Simulation summary

| Formula | Symmetry | System | Theory | Calculated energy band gap [eV] | measured |
|---|---|---|---|---|---|
| Rb2AgF5 | P4/mmm | - | r²SCAN | 0.00 | - |
| Ta4ReTe10 | Cm | biaxial ε∥ = +1%, (001) plane | LDA | 0.00 | - |
| BaBiSe2F | P4/nmm | +1% uniaxial strain along [110] | r²SCAN | 0.90 | - |
| Ba8Sn3GeP8 | P1 | - | HSE06 | 0.88 | - |
| Ti3STe5 | P3m1 | +2% biaxial strain in the (0001) plane | r2SCAN+D3(BJ) | 0.00 | - |
| FePd2Au | R-3m | - | PBEsol | 0.00 | - |
| NpCl3 | P6_3/m | - | HSE06 | 3.36 | - |
| MgZn4Se4Te | Imm2 | -2.4% biaxial strain in the (001) plane | HSE06 | 2.18 | - |
| RuB2 | Pmmn | - | PBEsol | 0.00 | band gap = 0 eV (orthorhombic layered, puckered boron honeycomb, metallic, no gap) |
| MoSi4C5 | R3m | +1% biaxial strain in the (0001) plane | PBEsol+DMFT | 0.00 | - |
| SrCu2O2 | I41/amd | +2.25% uniaxial strain along [110] | HSE06 | 3.17 | SrCu2O2 (I41/amd): band gap = 3.2 eV (p-type) |
| PtSSe | R3m | ordered, space group R3m, 12% unlike pairs | rev-vdW-DF2 | 0.15 | - |